Formula	Symmetry	Case	Theory	Remark	Result	measured
V2RuNiSi2	R3m, No. 160	-	PET-OMat-S (machine-learned potential)	-	formation energy per atom -0.35 eV per atom	-
NbAlN	P31m, No. 157	-	PBE	-	atomic volume 12.4 Å³ per atom	-
PNb2VO10	Pm, No. 6	-	PBE	-	calculated electronic band gap 0.95 eV	-
CdSnO2	P4mm, No. 99	-	rev-vdW-DF2	-	electron effective mass 0.38 mₑ	-
Hf2ZrS3Se3	P3m1	-	rev-vdW-DF2	-	atomic volume 23.5 Å³ per atom	-
Ta2VN3	P-6m2, No. 187	-	PBE	-	atomic volume 10.2 Å³ per atom	-
ordered ZnSe0.5Te0.5	P3m1, No. 156	P = 2 GPa	PW91	-	lowest optical phonon frequency at Γ (imaginary shown as negative) 45.60 cm^-1	-
MgS3	P-42_1m, No. 113	-	PBEsol	-	hole conductivity effective mass (directional harmonic mean) 0.668 mₑ; C11 99.10 GPa; C12 59.27 GPa; C13 0.37 GPa; C33 10.19 GPa	-
BiTi2SbO6	Cm, No. 8	-	PBE	-	density of states within about 0.2 eV of the Fermi energy 0.321 states/eV per atom; spin polarization near EF 60.13 %; largest atomic spin magnetic moment 0.652 μB	-
In3P2Sb	C2221	-	PET-OMAD-S (machine-learned potential)	-	formation energy per atom -0.13 eV per atom	-
ZrPtNi2Si4	Pm, No. 6	P = 8 GPa	PBEsol	-	longest Ni bond length in the first coordination shell 2.780 angstrom; ΔV/V0 -5.529 %	-
FeCrSi2	P2_1, No. 4	-	PBEsol	-	density of states within about 0.2 eV of the Fermi energy 0.919 states/eV per atom; spin polarization near EF 4.62 %; largest atomic spin magnetic moment 0.403 μB	-
CuFeSeTe	Pmm2, No. 25	biaxial ε∥ = -0.8%, (001) plane	rev-vdW-DF2	-	lattice parameter along the a axis 3.852 angstrom; b lattice parameter 3.853 angstrom; unit cell dimension c 5.749 angstrom; ρ 6.343 g cm⁻³; mean distance to the closest neighbouring atom 2.458 angstrom; shortest Se nearest-neighbour distance 2.415 angstrom	-
TiFe3N	Pm-3m, No. 221	-	LDA	-	calculated electronic band gap 0.00 eV	-
hafnium silicon selenide	P4/nmm, No. 129	biaxial ε∥ = +2%, (001) plane	PBEsol	-	calculated electronic band gap 0.00 eV	-
Fe7Co	P-6m2, No. 187	P = 4 GPa	r2SCAN+rVV10	-	density of states within about 0.2 eV of the Fermi energy 1.186 states/eV per atom	-
cadmium metastannate	C2/m, No. 12	-2.4% axial strain in the [010] direction	PBE	-	electron effective mass 0.19 mₑ	-
ordered W0.5Mo0.5NCl	P-6m2, No. 187	P = 5 GPa	PBE	-	density of states within about 0.2 eV of the Fermi energy 0.670 states/eV per atom	-
CdB2HfO6	R-3, No. 148	biaxial ε∥ = +2.4%, (0001) plane	PBEsol	-	calculated lowest direct bandgap 4.128 eV	-
niobium phosphide	Fm-3m, No. 225	-	WC	doubtful	mean magnitude of the group velocity on the Fermi surface 6.034 10⁵ m/s	-
ZrW3N4	C2/m, No. 12	-	PET-OMat-S (machine-learned potential)	-	lowest optical phonon frequency at Γ (imaginary shown as negative) -188.1 cm^-1	-
LuBiGa2O6	P-3m1, No. 164	-	SevenNet-l3i5 (machine-learned potential)	-	G_Hill 59.01 GPa; Young's modulus (Voigt–Reuss–Hill average) 157.8 GPa; C11 218.1 GPa; C12 120.0 GPa; C13 140.3 GPa; C33 221.5 GPa	-
AgCu5Sb2	Amm2, No. 38	biaxial ε∥ = +2%, (001) plane	PBE	-	longest Sb bond length in the first coordination shell 3.187 angstrom; strain along the (001) plane normal -3.642 %	-
molybdenum diselenide	-	isolated sheet, uniaxial strain of +1% in the sheet plane, transverse to the shortest primitive vector	PBE	-	electron affinity 3.95 eV	-
copper iron selenide	P-42m, No. 111	biaxial ε∥ = +1.5%, (001) plane	SevenNet-0 (machine-learned potential)	-	E_strain 0.970 meV per atom; average of the two in-plane principal stresses (tension taken as positive) 0.492 GPa	-
Fe7Pt8Ni	Cmmm, No. 65	P = 8 GPa	LDA (VWN)	-	magnetization M 1.40 μB/atom	-
Pd8GeSi7	Pm	-	PET-OMat-S (machine-learned potential)	-	G_Hill 50.44 GPa; Young's modulus (Voigt–Reuss–Hill average) 135.1 GPa	-
HfVO4	Pc, No. 7	biaxial ε∥ = +0.75%, (010) plane	PBEsol	-	lattice parameter along the a axis 4.930 angstrom; b lattice parameter 4.816 angstrom; unit cell dimension c 5.338 angstrom; ρ 7.739 g cm⁻³; mean distance to the closest neighbouring atom 1.900 angstrom; shortest Hf nearest-neighbour distance 2.027 angstrom	-
GaAl6BSb8	P-42m	-	PET-OMAD-S (machine-learned potential)	-	atomic volume 27.5 Å³ per atom	-
InCuO	C2/c	at 2.5 GPa	r2SCAN	doubtful: the average over energy may be far from the value at the Fermi level itself, and can even change the other way	density of states within about 0.4 eV of the Fermi energy 0.179 states/eV per atom	-
BaZnF4	Cmc21	-	AM05	-	atomic volume 15.1 Å³ per atom	volume 14.79 Å³/atom (10 K, diffraction)
TiSn2Si3O12	P2, No. 3	+2% biaxial strain in (100), no Poisson relaxation	PBEsol	-	calculated lowest direct bandgap 3.448 eV	-